First-principles data

We ran GGA-PBEsol on a neutral O vacancy (site 2 of 2) in MgCO3 in P321 (45-atom cell, from the pure elements) and found that its formation energy is 5.06 eV.
We ran vdW-DF-cx on CoNi in C2/m and found that its density of states within about 0.2 eV of the Fermi level is 1.065 states/eV per atom, its mean Fermi velocity is 2.782 10⁵ m/s, its spin polarisation near the Fermi level is -70.71 % and its largest spin moment on one atom is 1.608 μB. As measured, CoNi (alloy, Fm-3m) has an ordered moment of 1.8 μB (for Co, neutron diffuse scattering).
When In substituting for Si in Sc2Co3Si in P63/mmc (1 in 6) is calculated with DFT-LDA (remark: doubtful: it includes the strain energy of another functional's geometry), the substitution energy is 2.38 eV.
We ran BEEF-vdW on a neutral vacant Al site in Mg3Pt3Al2 in P6_3/mcm (32-atom host supercell, chemical potentials taken from the elemental phases) (remark: doubtful) and found that its formation energy is 2.03 eV.
When the V2TiMoO8(100) surface in Cmm2 (d_slab = 9.7 Å) is calculated with HSE (remark: doubtful: it includes the strain energy of another functional's geometry), the surface energy is 0.58 J/m2.
When the orthorhombic BaCu2S2(001) surface (d_slab = 20.4 Å) is calculated with HSE, the calculated band gap is 1.78 eV. In the lab, bulk BaCu2S2 (α, Pnma) shows a band gap of 2.3 eV.
We ran MACE-MPA-0 (machine-learned potential) on a P dopant on an Al site in chalcopyrite silver aluminum ditelluride (1-in-8 replacement) and found that its substitution energy is 2.50 eV.
We ran r²SCAN on a Pb dopant on a Cu site in AgCu2PS4 in Pmn2_1 (1-in-8 replacement) and found that its lattice constant a is 7.603 Å, its lattice constant b is 6.409 Å, its lattice constant c is 6.390 Å, its mean distance from the doped site to its 4 nearest neighbours is 2.763 Å and its change in volume per atom is 5.289 %.
We ran HISS on the LiGaSi(110) surface in F-43m (d_slab = 16.4 Å) and found that its electron affinity is 4.12 eV.
We ran GGA-PBEsol on a neutral vacant Si site (10-fold site) in Mo3Si4 in I4/mmm (35 atoms per supercell) and found that its density of states within about 0.4 eV of the Fermi level is 0.339 states/eV per atom.
We ran DFT-LDA on a film, in (11-20) orientation, of BaAuGa2 (~9 Å thick, indexed on the ordered crystal's axes, outermost Ga replaced by Cd) and found that its work function is 3.18 eV.
We ran GGA-PBEsol on a Pt dopant on a Cu site in MgYCu4 in F-43m (1-in-16 replacement) and found that its substitution energy is -1.39 eV.